First-principles data

MACE-MPA-0 (machine-learned potential) run on hafnium(IV) silicate [#69], +1.2% biaxial strain in the (100) plane finished: volume = 24.2 A^3/atom; vs observed: unstrained HfSiO4 (I41/amd): volume = 10.73 Å³/atom (diffraction)
PBE+D3(BJ) run on Mo₄S₃Se₄Te [#6], +1% uniaxial strain along [010] finished: largest Se–ligand distance in the first coordination shell = 2.539 Å, average strain perpendicular to the loading direction = -0.189 %
GGA-PBE run on Hf₂ZrSiO₈ [#115], on the lattice of Hf2ZrTiO8 finished: theoretical electronic band gap = 1.47 eV
GGA-PBE run on La₂LuInO₆ [#146] finished: electron band mass = 0.47 m0
AM05 run on YIn2AlO6 [R3], +0.8% uniaxial strain along [0001] finished: electron band mass = 0.31 m0
r²SCAN run on B₃N₂P [#156] (remark: doubtful: the gap is so narrow that the bands may be crossed or inverted) finished: theoretical electronic band gap = 0.11 eV
PET-OMat-S (machine-learned potential) run on Al₂V₃Mo₃ [#25] finished: GH = 64.01 GPa, Young's modulus (Voigt–Reuss–Hill average) = 171.7 GPa
PBE+U run on AgCrS2 [R3m], +2% biaxial strain in the (0001) plane, other dimensions held finished: magnetic moment per atom = 0.75 μB per atom
r²SCAN run on Hf₃GeO₈ [#65], at 12 GPa (remark: doubtful) finished: mh* (harmonic average over directions) = 0.854 m0
GGA-PBEsol run on Ba₃BPO₃ [#194], +1% biaxial strain in the (0001) plane finished: E_strain = 1.573 meV/atom, average in-plane stress (tensile positive) = 1.290 GPa
SevenNet-l3i5+D3(BJ) (machine-learned potential) run on Ba7CaPb8O24 [Pm-3m] finished: volume = 16.1 A^3/atom
GGA-PBE run on ordered Hf₀.₅Ti₀.₅O₂ [#7], -0.5% uniaxial strain along [100] finished: lattice parameter a = 4.952 Å, lattice parameter b = 4.993 Å, c = 5.373 Å, theoretical density = 7.306 g cm⁻³, average nearest-neighbor distance = 1.922 Å, minimum first-shell distance around O = 1.843 Å; vs observed: unstrained Hf0.5Ti0.5O2 (Pbcn): density = 7.21 g/cm³
GGA-PBEsol run on lutetium scandium oxide [#160], -1.5% uniaxial strain along [0001] (remark: without LO-TO splitting) finished: highest optical phonon frequency at Γ = 637 cm^-1
optB88-vdW run on HfTiN [#65], -1% biaxial strain in the (100) plane finished: volume = 13.8 A^3/atom
GGA-PBE run on ordered Ga₀.₅Al₀.₅N [#156] finished: lattice parameter a = 3.174 Å, c = 10.28 Å, theoretical density = 4.617 g cm⁻³, average nearest-neighbor distance = 1.926 Å, minimum first-shell distance around N = 1.910 Å, largest N–ligand distance in the first coordination shell = 1.987 Å
GGA-PBEsol run on LiAg₇ [#225] (remark: without LO-TO splitting) finished: highest optical phonon frequency at Γ = 291 cm^-1
GGA-PBE run on K₃NaCr₂O₈ [#164] (remark: doubtful) finished: mh* (harmonic average over directions) = 4.629 m0
LAK run on aluminium antimonide [#205] finished: volume = 28.4 A^3/atom; vs observed: AlSb (F-43m): volume = 28.86 Å³/atom (diffraction)
PBEsol0 run on YScBN3 [Imm2] finished: theoretical electronic band gap = 2.46 eV
HSE06@PBE run on Si2GeO6 [C222] finished: theoretical minimum direct band gap = 6.601 eV
r2SCAN+rVV10 run on Ge₂BiGaTe₅ [#156], +3% uniaxial strain along [1-100] (remark: doubtful: the cells may differ in a second way, such as a distortion that only some of them made, so their differences needn't come from the stated change) finished: average nearest-neighbor distance = 2.843 Å, minimum first-shell distance around Ga = 2.727 Å, largest Ga–ligand distance in the first coordination shell = 3.629 Å, average strain perpendicular to the loading direction = -0.735 %
RPBE run on ordered Cd₀.₅Zn₀.₅Se [#160], +3% biaxial strain in the (0001) plane finished: E_strain = 11.99 meV/atom, average in-plane stress (tensile positive) = 2.234 GPa
GGA-PBE run on cobalt monogermanide [#221], on the lattice of RuGe (remark: doubtful) finished: density of states within about 0.2 eV of the Fermi energy = 0.479 states/eV per atom, degree of spin polarisation around EF = 6.64 %
GGA-PBEsol run on Sc₃YN [#221] finished: bulk modulus B = 82 GPa